Q: What does DFT (r2SCAN) give for YScPtGa (Amm2, orthorhombic)?
A: The volume is 21 Å³ per atom.

Task: estimate the DFT (r2SCAN) result for La2Th2S7 (Imm2, orthorhombic).
Answer: volume 24 Å³ per atom

Task: estimate the r2SCAN+rVV10 result for CsMgSbTe3 (Cmc21, orthorhombic).
Answer: volume 37 Å³ per atom

Q: What does DFT (r2SCAN) give for K2Cu3Zn(PO4)3F (P21/m)?
A: The volume is 13 Å³ per atom.
Experimentally, it has a volume of 12.63 Å³/atom (293 K, diffraction).

Task: estimate the r2SCAN+rVV10 result for K2Mn2C12O12·2H2O (P21/c, monoclinic).
Answer: volume 11 Å³ per atom

Task: estimate the DFT (r2SCAN) result for Li2Ta2O3F6 (P3121, trigonal).
Answer: volume 15 Å³ per atom

Q: What does DFT (r2SCAN) give for TiMnRu2 (Fm-3m, cubic)?
A: The volume is 14 Å³ per atom.

Q: What does DFT (r2SCAN) give for Ca2Mg3Au4 (P21/c, monoclinic)?
A: The volume is 21 Å³ per atom.

Q: What does DFT (r2SCAN) give for Ag3RuO3F3 (R3, rhombohedral)?
A: The volume is 13 Å³ per atom.

Task: estimate the DFT (r2SCAN) result for Ca2YAgAu2In3 (Amm2, orthorhombic).
Answer: volume 23 Å³ per atom

Task: estimate the DFT (r2SCAN) result for FeRu3 (Pmm2, orthorhombic).
Answer: volume 13 Å³ per atom

Task: estimate the r2SCAN+U result for YbFeTeO6 (P-31c).
Answer: volume 12 Å³ per atom

Q: What does DFT (r2SCAN) give for HfMo2Al2 (P4/mbm, tetragonal)?
A: The volume is 16 Å³ per atom.

Q: What does DFT (r2SCAN) give for sodium iridate (Na2IrO3) (C2/m, monoclinic)?
A: The volume is 11 Å³ per atom.

Q: What does DFT (r2SCAN) give for SrPtCu2 (Pmmn, orthorhombic)?
A: The volume is 20 Å³ per atom.

Task: estimate the r2SCAN+rVV10 result for Cs2PaNpS4 (P2/m, monoclinic).
Answer: volume 29 Å³ per atom

Q: What does DFT (r2SCAN) give for In3O3N (Ima2)?
A: The volume is 14 Å³ per atom.

Q: What does r2SCAN+U give for BaV4F12 (I4/mmm, tetragonal)?
A: The volume is 15 Å³ per atom.

Q: What does DFT (r2SCAN) give for YMgCu2Ga2 (P-3m1, trigonal)?
A: The volume is 17 Å³ per atom.

Task: estimate the DFT (r2SCAN) result for Sc7Au2S2 (Imm2, orthorhombic).
Answer: volume 20 Å³ per atom

Task: estimate the DFT (r2SCAN) result for FeRh5Ir2 (I4/mmm).
Answer: volume 14 Å³ per atom

Task: estimate the r2SCAN+rVV10 result for Cs3SnCl7 (P4/mbm, tetragonal).
Answer: volume 33 Å³ per atom

Q: What does DFT (r2SCAN) give for Sr2CaGa4 (Immm, orthorhombic)?
A: The volume is 28 Å³ per atom.

Task: estimate the DFT (r2SCAN) result for ordered ZnGa1.5Al3.5 (P2/m, monoclinic).
Answer: volume 17 Å³ per atom